Q: What does rev-vdW-DF2 give for Au2TeO3 (Pma2)?
A: The E_f is -0.42 eV/atom.

Q: What does PBE+rVV10L give for Ge2BiSb3Te8 (Cm, #8) (remark: doubtful: it includes the strain energy of another functional's geometry)?
A: The E_f is -0.04 eV/atom.

Task: estimate the DFT (PBEsol) result for Zn6S4SeTe (P3m1, #156).
Answer: E_f -0.69 eV/atom

Task: estimate the DFT (PBEsol) result for In3Al3N4P2 (Cm, #8).
Answer: E_f -0.44 eV/atom

Task: estimate the DFT (PBE) result for Cd8S4Te3Se (P3m1, #156).
Answer: E_f -0.53 eV/atom

Task: estimate the DFT (r2SCAN) result for GaAl2N3 (Cm, #8) (Cm-ordered, unlike-pair fraction 39%).
Answer: E_f -1.30 eV/atom

Task: estimate the DFT (LDA) result for HfPtTe4 (P2/m, #10) (remark: doubtful: it includes the strain energy of another functional's geometry).
Answer: E_f -0.48 eV/atom

Q: What does MACE-MPA-0+D3(BJ) (machine-learned potential) give for Y2InGaSe6 (P-6m2)?
A: The E_f is -1.12 eV/atom.

Q: What does PBE+D3(BJ) give for HfSTe (P63mc, #186)?
A: The E_f is -1.09 eV/atom.

Task: estimate the SevenNet-0 (machine-learned potential) result for Cd2Mg2ZnTe5 (R3m, #160).
Answer: E_f -0.65 eV/atom

Q: What does PBE+U give for NaV4Mn3O12 (P-1, #2)?
A: The E_f is -2.31 eV/atom.

Task: estimate the DFT (PBEsol) result for Ba2PbSn3O9 (P4/mmm, #123).
Answer: E_f -2.01 eV/atom

Q: What does PET-OMat-S (machine-learned potential) give for NbNi2In (P4/mmm, #123)?
A: The E_f is -0.13 eV/atom.

Task: estimate the DFT (r2SCAN) result for TaW3S2Se6 (Pm) (remark: doubtful: it includes the strain energy of another functional's geometry).
Answer: E_f -0.71 eV/atom

Task: estimate the PBE+D3(BJ) result for Mg2AsCl (R3m, #160).
Answer: E_f -0.85 eV/atom

Task: estimate the SevenNet-l3i5 (machine-learned potential) result for IrPt3Si4 (Pm, #6).
Answer: E_f -0.68 eV/atom

Q: What does PET-OMat-S (machine-learned potential) give for MAX-phase Cr2AlC?
A: The E_f is -0.22 eV/atom.

Task: estimate the DFT (LDA) result for YAl4BN6 (P3m1, #156).
Answer: E_f -1.42 eV/atom

Task: estimate the DFT (PBE) result for Pd3Ni3GeSi2 (P-6, #174).
Answer: E_f -0.57 eV/atom

Task: estimate the DFT (PBE) result for CdZnSi2Se6 (R3, #146) (remark: doubtful: it includes the strain energy of another functional's geometry).
Answer: E_f -0.33 eV/atom

Q: What does DFT (PBE) give for CuY3S3TeSe (P-6, #174) (remark: doubtful: it includes the strain energy of another functional's geometry)?
A: The E_f is -1.26 eV/atom.

Task: estimate the DFT (PBEsol) result for MgB2CGe (Pmn21, #31).
Answer: E_f 0.35 eV/atom

Task: estimate the DFT (PBEsol) result for MoSiC2 (P3m1, #156).
Answer: E_f 0.24 eV/atom

Q: What does DFT (r2SCAN) give for Cu3Sb2P4 (P-43m, #215)?
A: The E_f is 0.40 eV/atom.

Q: What does DFT (PBE) give for CrZrN2 (P4/mmm, #123)?
A: The E_f is -1.04 eV/atom.

Q: What does PET-OMat-S (machine-learned potential) give for Ti2CrSi6 (C222, #21)?
A: The E_f is -0.45 eV/atom.

Task: estimate the DFT (PBE) result for WAsBr (P-6m2) (remark: doubtful: it includes the strain energy of another functional's geometry).
Answer: E_f 0.27 eV/atom

Q: What does MACE-MPA-0+D3(BJ) (machine-learned potential) give for YTaO4 (I-4m2, #119)?
A: The E_f is -3.39 eV/atom.
When YTaO4 (M' monoclinic, P2/c) is measured, the formation enthalpy is -2067 kJ/mol (powder, 298 K, oxide melt solution calorimetry with literature oxide enthalpies).

Task: estimate the DFT (r2SCAN) result for Nb2Mo2Ge3Si5 (Amm2, #38).
Answer: E_f -0.31 eV/atom

Task: estimate the DFT (r2SCAN) result for In4NPAs2 (R3m, #160).
Answer: E_f -0.15 eV/atom

Q: What does DFT (PBE) give for La5Ni2Al3 (Cmcm, #63)?
A: The E_f is -0.40 eV/atom.

Q: What does DFT (PBEsol) give for Pb2BiTaO6 (P4/mmm, #123)?
A: The E_f is -1.64 eV/atom.